Within DFT (PBE), Zn substituting for Au in Rb3AuO2 [R-3c] (1 in 4) is found to have a lattice constant a of 8.484 Å, a cell length c of 15.58 Å, an average bond length at the dopant site (2 nearest neighbors) of 1.819 Å and a relative change in mean atomic volume of 2.539 %.
Within r²SCAN+SOC, a (11-20)-oriented film of ordered Hf<sub>0.5</sub>Zr<sub>0.5</sub> (thickness t ≈ 10 Å) is found to have a calculated electronic band gap of 0.00 eV.
A two-dimensional crystal of β-CdH<sub>2</sub>O<sub>2</sub> (thickness of 3 layers) was studied in r²SCAN+rVV10, where its m<sub>e</sub>* equals 0.32 m_e.
Within revPBE, the (001) columbite titanium dioxide surface (9.8 Å thick layer) is found to have a valence band maximum below the vacuum level of 6.85 eV. As measured, TiO2 (P42/mnm) has an ionisation energy of 7.36 eV (single crystal, (001) face, photoelectron spectroscopy).